Within HSE06, WMoSc2Mg2O8 (space group No. 12) (at 15 GPa) (remark: not the ground state) is found to have a net moment of 0.00 μB/atom.
Within r2SCAN+rVV10, Pt3TiS8 (space group No. 164) (remark: doubtful: it includes the strain energy of another functional's geometry) is found to have an energy of formation of -0.77 eV/atom.
Within r2SCAN, GaZrGe2 (space group No. 139) is found to have a volume of 17.8 Å³/atom.
Cu4TiMg (space group No. 65) was studied in HSE06, where its volume equals 13.6 Å³/atom.
Ti2N2O (space group No. 36) was studied in MACE-MPA-0 (machine-learned potential), where its bulk modulus equals 70 GPa.
Within r2SCAN, AuPdPtZr (space group No. 47) is found to have a density of states within about 0.2 eV of the Fermi level of 1.059 states/eV per atom and a mean Fermi velocity of 2.528 10⁵ m/s.
Sc6AlGaSi4 (space group C2/m) was studied in vdW-DF3-opt2, where its volume equals 18.5 Å³/atom.
ScNi2B2 (space group C2/c) was studied in r2SCAN, where its density equals 5.559 g/cm³, its mean distance to the nearest neighbour equals 1.982 Å, its lattice constant a equals 8.218 Å, its lattice constant b equals 4.853 Å, its lattice constant c equals 6.838 Å and its β of the conventional cell equals 126.3 °.
ZnBeSe2 (space group No. 166) was studied in r2SCAN, where its volume equals 16.8 Å³/atom.
Within mBEEF, LuInGa2N4 (space group I-4) is found to have a volume of 13.5 Å³/atom.
AlSnCsF6 (space group No. 1) was studied in PBEsol, where its volume equals 17.6 Å³/atom.
Within r2SCAN+rVV10, SnMnCu2SSe3 (space group No. 8) is found to have a volume of 22.5 Å³/atom.
SnAlSc (space group No. 139) was studied in PET-OMat-S (machine-learned potential), where its volume equals 21.3 Å³/atom.
Hg2Mg3O5 (space group No. 166) was studied in HSE06, where its theoretical band gap equals 1.54 eV.
Within LDA, FeRhNi4 (space group Amm2) (remark: doubtful: it includes the strain energy of another functional's geometry) is found to have an energy of formation of 0.00 eV/atom.
Within r2SCAN, ZnPd2Ta (space group No. 123) is found to have a resistivity times mean free path, ρλ (along c) of 10.77 10⁻¹⁶ Ω m².
TiNbMoSi (space group P4mm) was studied in PBEsol, where its volume equals 15.3 Å³/atom.
TePBr (space group No. 156) was studied in RPA@r2SCAN, where its energy of formation equals -0.09 eV/atom.
Within r2SCAN, Ga2N (space group No. 186) is found to have a density of 6.838 g/cm³, a mean distance to the nearest neighbour of 2.142 Å, a lattice constant a of 3.059 Å, a lattice constant c of 9.195 Å and a mean distance from the Ga site to its 3 nearest neighbours of 2.155 Å.
Within r2SCAN+rVV10, BiTi2Sc2Sb (space group No. 107) is found to have an energy of formation of -0.67 eV/atom.
Within DD-r2SCANH, SrK2I4 (space group No. 12) is found to have a theoretical band gap of 6.21 eV.
Within LDA, AlAgNi2 (space group No. 69) is found to have a density of states within about 0.4 eV of the Fermi level of 0.429 states/eV per atom.
Ru2LaSiAs (space group No. 107) (+1% biaxial strain in the (001) plane) was studied in HSE06, where its density of states within about 0.2 eV of the Fermi level equals 0.321 states/eV per atom.
RuLu2Ca (space group No. 123) (on the lattice of CaY2Ru) was studied in LAK (remark: doubtful), where its mean Fermi velocity equals 3.616 10⁵ m/s.
Zn4Au3Ag3 (space group No. 12) was studied in SG4, where its energy of formation equals -0.16 eV/atom.
Within r2SCAN+SOC, HgTe (space group F-43m) (-4.5% biaxial strain in the (001) plane) is found to have an energy relative to the unstrained cell of 18.53 meV/atom and a mean in-plane stress, positive in tension of -1.935 GPa.
Within HSE06, Ba2RuInO6 (space group Fm-3m) (+1% biaxial strain in the (111) plane) (remark: not the ground state) is found to have a lowest optical phonon at the zone centre (negative if imaginary) of 59.94 cm⁻¹.
Within r2SCAN, PtPd3Ge2Si2 (space group Amm2) is found to have an electron-phonon coupling constant λ of 0.252 and an electrons' mean free path at 300 K of 15.96 nm.
Within LDA, GaMoW (space group No. 107) is found to have an energy of formation of 0.00 eV/atom.
Within HSE06, Ga3In2P3Se3 (space group No. 25) is found to have a theoretical band gap of 1.32 eV.
ZnS (space group No. 160) (+4.5% biaxial strain in the (0001) plane) was studied in r2SCAN, where its volume equals 20.8 Å³/atom. As measured, unstrained ZnS (P63mc) has a volume of 19.81 Å³/atom (diffraction).
AlGa3InAs2Sb3 (space group No. 8) (at 6 GPa) was studied in HSE06, where its theoretical smallest direct gap equals 1.397 eV.